First-principles data

Ru3Zn (space group P-6m2), +2% biaxial strain in the (10-10) plane / HSE06 / calculated VBM–CBM gap 0.00 eV
orthorhombic BaSiO3 / SevenNet-0+D3(BJ) (machine-learned potential) / ΔH_f -3.10 eV/atom [experiment: formation enthalpy = -1623.6 kJ/mol (298 K)]
wurtzite AlAs, -3.6% uniaxial strain along [0001], other dimensions held / r²SCAN / ΔE vs. the undeformed cell 15.67 meV/atom / uniaxial stress (tension positive) -6.203 GPa
ScV3N4 (space group Cmmm) / PBEsol / Debye temperature from elastic wave velocities 896.1 K
wurtzite CdTe (space group P63mc), -0.75% biaxial strain in the (11-20) plane / PBEsol (remark: without LO-TO splitting) / highest-frequency Γ mode without LO–TO splitting 148 cm^-1 [experiment: unstrained CdTe (F-43m): highest zone-centre phonon = 141 cm⁻¹ (Raman scattering)]
Cu3AuIn8 (space group Pm-3m) / PBEsol / polycrystalline shear wave velocity 1.761 km/s / Debye temperature from elastic wave velocities 212.7 K
BaAl2Ge2O8 (space group P-3) / DD-RSH-CAM / calculated VBM–CBM gap 8.58 eV
CaLu2Au3 (space group P4/mmm) / r²SCAN / c-axis resistivity–mean free path product 17.63 10⁻¹⁶ Ω m²